{"compound": "ZnInPS", "space_group": "R3m", "system": "on the lattice of ZnGaPS", "method": "mBJ", "theoretical smallest valence-to-conduction band gap at the same k-point [eV]": 2.141}
{"compound": "Lu2Sn", "space_group": "P63/mmc", "method": "HSE06 hybrid DFT", "wavenumber of the lowest-lying optical phonon at the Brillouin zone centre (negative if imaginary) [cm-1]": 57.22}
{"compound": "LaInSe2", "space_group": "P21", "method": "r2SCAN meta-GGA", "remark": "without LO-TO splitting", "ω_max(Γ) [cm-1]": 202}
{"compound": "LuGeS", "space_group": "P4/nmm", "method": "PET-MAD-S 1.6 (machine-learned potential)", "elastic stiffness c44 [GPa]": 48.41, "Poisson's ratio (Voigt–Reuss–Hill average)": 0.215, "longitudinal wave velocity of the polycrystalline aggregate [km/s]": 4.664, "S-wave velocity of the polycrystalline material [km/s]": 2.809, "θD from elastic constants [K]": 343.2}
{"compound": "HfZr2Cu", "space_group": "P4/mmm", "method": "rev-vdW-DF2", "N(E) within ~0.4 eV of EF [states/eV per atom]": 0.917}
{"compound": "CaWO4", "space_group": "I41/a", "method": "SCAN+rVV10", "volume per atom [Å³/atom]": 13, "experimental value": "volume 13.03 Å³/atom (diffraction)"}
{"compound": "LaEuPo2", "space_group": "P4/mmm", "method": "DFT (PBEsol)", "N(E) within ~0.2 eV of EF [states/eV per atom]": 0.507, "avg. Fermi velocity vF [10⁵ m/s]": 5.371, "degree of spin polarisation around EF [%]": 15.57, "modulus of rigidity (Hill average) [GPa]": 23.26, "VRH-averaged elastic modulus E [GPa]": 59.65, "elastic stiffness c11 [GPa]": 75.73}
{"compound": "La6SbPSe4", "space_group": "C2/m", "method": "r2SCAN meta-GGA", "wavenumber of the lowest-lying optical phonon at the Brillouin zone centre (negative if imaginary) [cm-1]": 75.73}